Simulation summary

Ge4SSe6Te in P3m1, No. 156
functional: r2SCAN+D3(BJ)
mass density: 5.556 g/cm3
average nearest-neighbour interatomic distance: 2.559 angstrom
lattice constant a: 3.578 angstrom
c-axis lattice parameter: 24.91 angstrom
mean distance d_avg of the 6 nearest atoms from the Ge site: 2.578 angstrom

Zn2CuPdCa4 in P-6m2, No. 187
functional: HSE03
electronic DOS in a window of about ±0.2 eV centered on the Fermi energy: 0.585 states/eV per atom

PtTa8 in I4/mmm, No. 139
functional: EAM (force field)
bulk modulus B_0: 191 GPa

Pt2SiSn in Fdd2, No. 43
functional: PBEsol
mass density: 12.70 g/cm3
average nearest-neighbour interatomic distance: 2.512 angstrom
lattice constant a: 10.78 angstrom
b: 13.59 angstrom
c-axis lattice parameter: 7.665 angstrom
mean distance d_avg of the 6 nearest atoms from the Si site: 2.511 angstrom

GaZnNi4Hf2 in P-3m1, No. 164, -0.8% strain applied along the [1-100] axis
functional: r2SCAN
theoretical band gap E_g: 0.0 eV

MnBaO3 in P-3m1, No. 164
functional: PBEsol+DMFT
remark: not the ground state
maximum dynamically screened moment of a d shell in the paramagnetic state: 2.978 μ_B
largest instantaneous d-shell magnetic moment: 3.179 μ_B

FeTiSi2 in Fm-3m, No. 225
functional: PBEsol+SOC
theoretical band gap E_g: 0.0 eV

MgVSbO6 in Cm
functional: B3PW91
theoretical lowest direct bandgap: 3.797 eV

Ga3Ta5 in I4/mcm, No. 140, (110) plane strained biaxially by +1.6%
functional: r2SCAN
lattice constant a: 10.25 angstrom
c-axis lattice parameter: 5.177 angstrom
mass density: 13.61 g/cm3
average nearest-neighbour interatomic distance: 2.675 angstrom
minimum distance from Ga to its nearest neighbors: 2.589 angstrom
maximum first-shell bond length around gallium: 2.993 angstrom
expt.: unstrained Ga3Ta5 (I4/mcm): a = 10.22, c = 5.112 Å (single crystal, 293 K, single-crystal X-ray diffraction)

tetragonal Cu3Ba2YO6
functional: SCAN
theoretical band gap E_g: 0.0 eV
expt.: optical gap = 1.7 eV (charge-transfer gap, approximate)

Cs2SiH6 in Fm-3m, No. 225, uniaxial strain ∥ [001]: +2%, transverse dimensions constant
functional: HSE06
theoretical band gap E_g: 3.3 eV

YMn2Co2 in I4/mmm
functional: TM
remark: not the ground state; doubtful: it includes the strain energy of another functional's geometry
ΔH_f: 0.1 eV atom⁻¹

Co3ZrSc2 in P4/mmm, No. 123
functional: HSEsol
theoretical band gap E_g: 0.0 eV

PtCuPO2 in Cmc21
functional: r2SCAN
mass density: 8.004 g/cm3
average nearest-neighbour interatomic distance: 1.791 angstrom
lattice constant a: 3.365 angstrom
b: 15.17 angstrom
c-axis lattice parameter: 5.226 angstrom
mean distance d_avg of the 4 nearest atoms from the O site: 2.223 angstrom

Sn2MoS2Se4 in P3m1, No. 156, under 3 GPa pressure
functional: r2SCAN+rVV10
volume per atom: 22 Å^3/atom

Mo2MgCaN6 in P1, No. 1, (010) plane strained biaxially by +1%
functional: SCAN
average electron effective mass: 0.81 mₑ

RuK2Cl6 in P-3m1, No. 164
functional: r2SCAN
volume per atom: 26 Å^3/atom

Na3SF in Pm-3m, No. 221
functional: TM
threshold energy for strong absorption (10 per micrometer): 3.634 eV
spectral reflectance at 589 nm: 10.94 %
optical constant n at 589 nm: 1.989
imaginary part of the refractive index at 589 nm: 0.000
optical constant n at 193 nm: 2.129
imaginary part of the refractive index at 193 nm: 1.635

chalcopyrite ZnGeP2, (110) plane strained biaxially by -0.5%
functional: vdW-DF2
average electron effective mass: 0.04 mₑ

PdMnS2 in R-3m, No. 166
functional: PET-OMat-S (machine-learned potential)
volume per atom: 17 Å^3/atom

Bi2Sb4Se9 in P-1
functional: r2SCAN-L
remark: doubtful: it includes the strain energy of another functional's geometry
ΔH_f: -0.3 eV atom⁻¹

MnFe2CoNi2 in Pmmm
functional: PBEsol+DMFT
maximum dynamically screened moment of a d shell in the paramagnetic state: 3.326 μ_B
largest instantaneous d-shell magnetic moment: 3.532 μ_B

AuNa5As2 in R-3m, No. 166
functional: B1WC
theoretical lowest direct bandgap: 1.592 eV

GaInP2 in P3m1, No. 156
functional: r2SCAN
volume per atom: 23 Å^3/atom